CsNbWO6 (Cc); r2SCAN; hydrostatic piezoelectric coefficient dh 23.1 pC/N; highest piezoelectric charge constant in shear 105.5 pC/N; largest squared coupling factor of the thickness-shear mode 44.2 %
Ba4OI6 (P63mc); r2SCAN+rVV10; V/N 39.3 A^3/atom; vs experiment: volume = 38.89 Å³/atom (150 K, diffraction)
Ce3Pt3Sb4 (I-43d); r2SCAN, harmonic; upper-to-lower edge frequency ratio of the lowest phonon band gap (r2SCAN, 1 if no gap) 1; highest r2SCAN phonon frequency 170 cm^-1; lowest zone-center optical phonon frequency from r2SCAN (imaginary modes shown as negative) 58 cm^-1; r2SCAN Sb-projected mean phonon frequency ⟨ω⟩ 124 cm^-1; square root of the one-axis MSD of antimony atoms at 298 K calculated with the r²SCAN functional 0.08 Å; square root of the one-axis MSD of antimony atoms at 0 K calculated with the r²SCAN functional 0.0359 Å
Ca2ScNbO6 (P21/c); r2SCAN; net magnetization 0.00 μB/atom
B1 barium selenide, start: r²SCAN; G₀W₀@r2SCAN; lowest direct r2SCAN+G0W0 bandgap 3.81 eV; lowest direct bandgap relative to the fundamental bandgap (one-shot GW from r2SCAN) 0.22 eV; vs experiment: smallest direct gap = 3.66 eV (NaCl structure, 2 K, at X)
MgBC (P63/mmc); PBEsol; calculated density 3.00 g/cc; total DOS at the Fermi energy 0.17 per eV per atom
Cs4(N3)3Br (Im-3); r2SCAN; calculated density 3.60 g/cc; E_compound − E_competing phases 5 meV atom⁻¹; cohesive energy (E_coh) 3.82 eV per atom
Mg2TaN3 (C2/c), temperature: 300; Boltzmann equation in PET-MAD, on a structure that the potential relaxed and DFT didn't; mean lattice thermal conductivity κL at 300 K (BTE, machine learning potential) 3.51 W m⁻¹ K⁻¹; κL along the highest-κL direction (BTE, MLIP, 300 K) 5.29 W m⁻¹ K⁻¹; Boltzmann-transport lattice thermal conductivity κl along the poorest-conducting direction at 300 K from a machine-learned force field 2.17 W m⁻¹ K⁻¹; highest-to-lowest directional ratio of lattice thermal conductivity κl at 300 K obtained by solving the BTE with a machine learning potential (MLP) 2.44; MLIP-BTE average κ_lat at 300 K with no isotope scattering 3.57 W m⁻¹ K⁻¹; avg. phonon linewidth/frequency (300 K, BTE, ML potential) 4.3 %
ScGaO3 (R3c); r2SCAN; E_form -2.92 eV per atom
KBaBi (P-62m); r2SCAN+rVV10; V/N 42.0 A^3/atom
KNiP3 (I-4m2); PBEsol; net magnetization 0.00 μB/atom
Sc6Rh30Ge19 (P-6); r2SCAN; V/N 15.3 A^3/atom
CuSn2 (Pa-3); r2SCAN; calculated density 7.46 g/cc; cohesive energy (E_coh) 3.28 eV per atom; total DOS at the Fermi energy 0.519 per eV per atom
strontium squarate (P4/m); r2SCAN+rVV10; calculated E_gap 1.93 eV
Zr5Sb3Se (P63/mcm); isotropic Eliashberg theory in r2SCAN; isotropic Eliashberg Tc (r2SCAN) 4.0 K
Rb2TeSe2 (Cmc21); r2SCAN+rVV10, averaged at 300 K; average effective mass of holes 1.30 m_0
NiAl3Ge (R-3m); r2SCAN; net magnetization 0.00 μB/atom
NaBaOsH7 (P1); r2SCAN; net magnetization 0.00 μB/atom
CsGaTe2 (C2/c); r2SCAN+rVV10; calculated density 4.88 g/cc; E_compound − E_competing phases -63 meV atom⁻¹; cohesive energy (E_coh) 3.10 eV per atom
KLa2CuTeS3 (Cmcm); HSE06; calculated minimum direct band gap 1.33 eV
NaSb3O4I2 (Amm2); r2SCAN; net magnetization 0.00 μB/atom
Th2N2Se (P-3m1); a calculation of effective masses (r2SCAN on HSE06's structure, without spin-orbit coupling); average effective mass of holes 0.99 m_0; m*_DOS,e 0.59 m_0; electron effective mass in the lightest direction 0.57 m_0; electron effective mass in the heaviest direction 0.73 m_0; interband spacing to the next-higher band at the electron band edge 1.88 eV; r2SCAN DOS effective mass of holes 2.74 m_0
BaInSnP2 (P-3m1); r2SCAN; calculated density 5.14 g/cc; E_compound − E_competing phases 20 meV atom⁻¹; cohesive energy (E_coh) 3.57 eV per atom
Mg5Pd4As3 (P-43m); r2SCAN; net magnetization 0.00 μB/atom
Y4ScGe3 (P-31m); PBE; net magnetization 0.00 μB/atom
NBrO3 (Cm); r2SCAN+D4; V/N 16.9 A^3/atom
Au2S (Pn-3m); G₀W₀@r2SCAN (with r2SCAN's spin-orbit coupling added); calculated minimum direct band gap (G0W0+SOC) 2.78 eV; calculated Eg,dir − Eg (G0W0+SOC) 0.00 eV
CsAuS (Cmcm); vdW-DF-cx; net magnetization 0.00 μB/atom
beryllium phosphorus nitride (Fd-3m); r2SCAN; εs 10.5
ZrSnN2 (R3m); r2SCAN; effective hole mass mh* along the direction of largest mass 2.43 m_0; separation ΔE between the top valence band and the next lower band at the hole band edge 1.31 eV; minimum energy separation to the next conduction band for states near the CBM 2.07 eV; minimum energy spacing between the highest and second-highest valence bands near the band edge 0.90 eV
CsCdScSe3 (Cmcm); r2SCAN, of the electrons alone, at long wavelengths; refractive index anisotropy (Δn) 0.458; index of refraction (n) 2.394
OsSiTe (P2/m); r2SCAN; E_form 0.19 eV per atom